Computed values

W5N6 (space group P63/mcm) was studied in MACE-MPA-0 (machine-learned potential) (remark: without LO-TO splitting), where its highest Γ-point phonon frequency equals 461 cm^-1. A free-standing 2D crystal of PbSe was studied in r2SCAN+rVV10, where its ionization potential equals 4.5 eV. Within LAK, LaBiS2Cl2 (space group R3m) (at 6 GPa) is found to have a computed bandgap energy of 2.8 eV. HgB2CSi (space group Pmn21) was studied in GGA-PBEsol, where its volumetric mass density equals 6.458 g/cc, its average nearest-neighbour interatomic distance equals 1.894 Å, its unit-cell parameter a equals 2.896 Å, its b equals 11.75 Å, its lattice constant c equals 3.965 Å and its avg. NN distance at the Si site (4 neighbors) equals 2.082 Å. Within PET-OMat-S (machine-learned potential), NiGa2Se4 (space group I-42m) is found to have a wavenumber of the lowest-lying optical phonon at the Brillouin zone centre (negative if imaginary) of 68.27 cm^-1. Within revPBE, Fe3Co2Mn (space group P-3m1) ((0001)-plane biaxial strain: +1%) is found to have a magnetization M of 2.2 μ_B/atom. Within GGA-PBEsol, ScB12 (space group Fm-3m) (-2.25% biaxial strain in the (110) plane, other dimensions held) is found to have an average nearest-neighbour interatomic distance of 1.736 Å, a distance from boron to the closest atom in its first coordination shell of 1.637 Å and a distance from B to its farthest first-shell neighbor of 1.753 Å. CdZnSeTe (space group Pmm2) (+2% biaxial strain in the (001) plane) was studied in LDA, where its distance from Se to its farthest first-shell neighbor equals 2.616 Å and its out-of-plane strain ε_⊥ for the (001) orientation equals -2.635 %. Li2P3 (space group C2/m) (under 1.5 GPa) was studied in PBE+D3(BJ), where its distance from Li to its farthest first-shell neighbor equals 2.510 Å and its volume change equals -3.162 %. NbN (space group I41md) was studied in LDA, where its mean atomic volume equals 10 Å³ per atom. As measured, NbN (Fm-3m) has a volume of 10.47 Å³/atom (diffraction). Within LDA, BaCdPF (space group P4/nmm) ((001)-plane biaxial strain: +3%) is found to have a unit-cell parameter a of 4.380 Å, a lattice constant c of 8.887 Å, a volumetric mass density of 5.837 g/cc, an average nearest-neighbour interatomic distance of 2.640 Å, a distance from cadmium to the closest atom in its first coordination shell of 2.686 Å and a distance from Cd to its farthest first-shell neighbor of 3.097 Å. In the lab, unstrained BaCdPF (P4/nmm) shows a = 4.33 Å (powder). Within GGA-PBE, SnSi3Ge4 (space group P3m1) (+2.4% biaxial strain in the (0001) plane) is found to have a mean atomic volume of 25 Å³ per atom. Within GGA-PBEsol, TaCo (space group P-6m2) is found to have a heat of formation of 0.2 eV per atom. Within PET-OMat-S (machine-learned potential), Zn2SSe (space group P3m1) (P3m1 order with 25% unlike pairs) is found to have a mean atomic volume of 22 Å³ per atom. Within LDA, fcc Ni (spin-restricted) (remark: doubtful: the average over energy may be far from the value at the Fermi level itself, and can even change the other way) is found to have a density of electronic states g(E) within roughly 0.4 eV on either side of the Fermi level of 2.063 states/eV per atom. Within GGA-PBE, CdZnAl4O8 (space group F-43m) is found to have a CBM effective mass of 0.31 mₑ. Sc2MoN2O2 (space group P-6m2) (at 2.5 GPa) was studied in PBE+U, where its magnetization M equals 0.1 μ_B/atom. TaSn3Se8 (space group P2/m) (+1% biaxial strain in the (010) plane) was studied in PBE+D3(BJ), where its computed bandgap energy equals 0.0 eV. InGaAlP3 (space group Imm2) was studied in PBE+D3(BJ), where its wavenumber of the lowest-lying optical phonon at the Brillouin zone centre (negative if imaginary) equals 76.57 cm^-1. Within r²SCAN, NbMo2CN2 (space group P3m1) is found to have a mean atomic volume of 10 Å³ per atom. Within GGA-PBE, PbZnTe2 (space group R-3m) is found to have a density of electronic states g(E) within roughly 0.2 eV on either side of the Fermi level of 0.174 states/eV per atom and an avg. Fermi velocity v_F of 5.476 10⁵ m/s. Within LAK, TaNiGeSi (space group Pmn21) is found to have a density of electronic states g(E) within roughly 0.2 eV on either side of the Fermi level of 0.620 states/eV per atom. Within GGA-PBEsol, CoB (space group Pnma) (+1% uniaxial strain along [100]) is found to have an energy difference ΔE with respect to the unstrained lattice of 0.770 meV/atom and a uniaxial normal stress (compression negative) of 2.869 GPa. Within GGA-PBEsol, YSc2In2N5 (space group R3m) ((0001)-plane biaxial strain: -1%) is found to have a mean atomic volume of 12 Å³ per atom. Hf2ZrSiO8 (space group P2) was studied in GGA-PBE (remark: doubtful), where its directional harmonic mean hole mass ⟨1/m_h*⟩⁻¹ equals 3.301 mₑ. VNbO4 (space group P21/c) was studied in optB88-vdW, where its magnetization M equals 0.3 μ_B/atom. Within revPBE+D3(BJ), a free-standing 2D crystal of GaS (+0.8% in-plane uniaxial strain perpendicular to the shortest lattice vector) is found to have an electron affinity (EA) of 3.7 eV. CoNi3Si8 (space group Cmmm) (-3% uniaxial strain parallel to [001]) was studied in GFN1-xTB (tight binding), where its energy difference ΔE with respect to the unstrained lattice equals 1.302 meV/atom and its uniaxial normal stress (compression negative) equals -0.562 GPa. Within GGA-PBEsol, HfTaW2Si4 (space group Pmmm) is found to have a heat of formation of -0.1 eV per atom. Rb2KMn2F7 (space group I4/mmm) was studied in r²SCAN, where its maximum atom-resolved spin moment equals 4.590 Bohr magnetons. PdNi3Ge2Si2 (space group Pm) was studied in MACE-MPA-0 (machine-learned potential), where its wavenumber of the lowest-lying optical phonon at the Brillouin zone centre (negative if imaginary) equals 103.5 cm^-1. Within GGA-PBE, Cs4P3Br3 (space group Cm) is found to have a volumetric mass density of 2.710 g/cc, an average nearest-neighbour interatomic distance of 3.041 Å, a unit-cell parameter a of 12.29 Å, a b of 8.734 Å, a lattice constant c of 10.41 Å and a conventional-cell β of 108.6 °.